According to PET-OMAD-S (machine-learned potential), HfMoGaC in P-3m1 has a c44 of 121.1 GPa, a νH of 0.248, a polycrystalline P-wave velocity of 5.314 km/s, a transverse elastic wave velocity in the polycrystal of 3.074 km/s and an elastic Debye temperature θD of 417.8 K. According to DFT-r2SCAN, Mg3Cu2ZnSi2 in P3m1 has a ρ of 4.125 g/cm3, a mean nearest-neighbour distance of 2.536 Å, a unit-cell edge length a of 4.094 Å, a c lattice constant of 8.916 Å and an average distance from the Cu site to its 3 nearest neighbors of 2.386 Å. At the PET-OMAD-S (machine-learned potential) level, Ga5N2As2Sb in R3m shows an E_form of -0.03 eV atom⁻¹. At the SevenNet-l3i5 (machine-learned potential) level, AgTlSnCl6 in P312 shows a c11 of 28.05 GPa, a c12 of 19.19 GPa, a c13 of 11.04 GPa, a c33 of 15.90 GPa, a c44 of 4.13 GPa and a highest zone-center phonon frequency of the computed cell of 258.0 1/cm. In the lab, BaAl2Si2 (Pnma) shows a volume of 23.16 Å³/atom (298 K, diffraction). At the DFT-PBEsol level, BaAl2Si2 in I4/mmm shows an average volume per atom of 21.2 Å³ per atom. According to PET-OMAD-S+D3(BJ) (machine-learned potential), ZrSnPtS6 in P3m1 (remark: doubtful: it relaxed to a cell whose proportions differ from the given one's by over 8%) has a bulk elastic modulus of 56 GPa. At the HSE03 level, ZrNi2Cd3 in P6/mmm shows a density of states within about 0.2 eV of the Fermi energy of 0.614 states/eV per atom. At the DFT-PBEsol level, Ba2SrLa3Ca6 in I4mm ((110) in-plane biaxial strain of -1.5%) shows a density of states within about 0.4 eV of the Fermi energy of 1.492 states/eV per atom, a total energy per atom referenced to zero strain of 1.165 meV per atom and an average in-plane stress (tensile positive) of -0.300 GPa. At the DFT-r2SCAN level, YSc2In2N5 in R-3m shows a directionally averaged hole effective mass (harmonic mean) of 0.440 m0. According to MACE-MPA-0 (machine-learned potential), ZrPdAg in P4/nmm has an average volume per atom of 18.4 Å³ per atom. At the PET-MAD-S 1.6 (machine-learned potential) level, Ru3PtCu2Al6 in I4mm shows an average volume per atom of 13.3 Å³ per atom. According to DFT-HSE06, Mg3Pt2Au in P4/mmm (remark: without LO-TO splitting) has a top zone-centre optical mode of 318 1/cm. At the DFT-PBEsol level, KLiCu2Br4 in I222 shows an average volume per atom of 26.8 Å³ per atom. According to DFT-HSE06, NbNi5 in F-43m (remark: without LO-TO splitting) has a top zone-centre optical mode of 451 1/cm. According to PET-MAD-S 1.6 (machine-learned potential), K3LuBrCl5 in P1 (remark: without LO-TO splitting) has a top zone-centre optical mode of 256 1/cm. At the PBEsol+DMFT level, Ni4PdPt3 in I4/mmm shows a long-time d-shell moment in the paramagnet (maximum over sites) of 0.373 μ_B, a largest instantaneous d-shell moment m_inst of 1.066 μ_B and a quasiparticle mass enhancement factor m*/mb of 1.796. According to SevenNet-l3i5 (machine-learned potential), PdPtH6 in R-3 has a lowest optical-branch frequency at the BZ center (negative for an imaginary mode) of -432.0 1/cm. According to PET-OMat-S (machine-learned potential), TaW2 in Cmme has an E_form of -0.03 eV atom⁻¹. According to DFT-PBEsol, Li2GeF6 in P-31m has a lowest optical-branch frequency at the BZ center (negative for an imaginary mode) of 157.3 1/cm, an average high-frequency dielectric constant of 2.217, a long-wavelength index of refraction (isotropic average) of 1.489 and a signed birefringence (nε − nω) of 0.002. According to DFT-HSE06, Au7Sn in Fm-3m has an average volume per atom of 18.2 Å³ per atom. At the BEEF-vdW level, stannite Cu2ZnSiTe4 in I-42m (remark: without LO-TO splitting) shows a top zone-centre optical mode of 331 1/cm. According to r2SCAN+D3(BJ), InGaSe2I2 in Cm ((010) in-plane biaxial strain of +1.5%) has a distance from indium to the furthest atom in its first coordination sphere of 2.691 Å and an εzz (z normal to the (010) plane) of -0.359 %. At the rSCAN level, VHf2NbC4 in Pmmm (remark: doubtful: it includes the strain energy of another functional's geometry) shows an E_form of -0.80 eV atom⁻¹. According to DFT-r2SCAN, Ba4Pt2ZnCuSb4 in Imm2 (-3% uniaxial deformation along [001], cell otherwise fixed) has a lowest optical-branch frequency at the BZ center (negative for an imaginary mode) of 46.55 1/cm. According to DFT-r2SCAN, Li3H3ICl2Br3 in Cm has an electron effective mass of 0.48 m0. According to DFT-PBEsol, Al2BiSbO8 in Cmmm has an E_form of -1.99 eV atom⁻¹. According to DFT-PBEsol, ScZrCoZn in P4mm (applied [001]–[100] shear of +4.5%) has a lowest optical-branch frequency at the BZ center (negative for an imaginary mode) of 114.7 1/cm. According to r2SCAN+D3(BJ), ordered Si0.5Ge0.5O2 in I4_1/a has a lowest optical-branch frequency at the BZ center (negative for an imaginary mode) of 87.35 1/cm. According to DFT (LDA), In2GaSe3 in C2/m has an electron effective mass of 0.14 m0. At the DFT-HSE06 level, Ga7N3Sb4 in R3 shows an average volume per atom of 19.5 Å³ per atom. At the DFT-HSE06 level, CrNbC2 in Pmm2 shows a transverse elastic wave velocity in the polycrystal of 4.006 km/s and an elastic Debye temperature θD of 627.9 K. Measurements on Fe2B (I4/mcm) at ambient pressure find a volume of 9.24 Å³/atom (diffraction). At the DFT-HSE06 level, tetragonal Fe2B in I4/mcm (at 8 GPa) shows an average volume per atom of 9.1 Å³ per atom.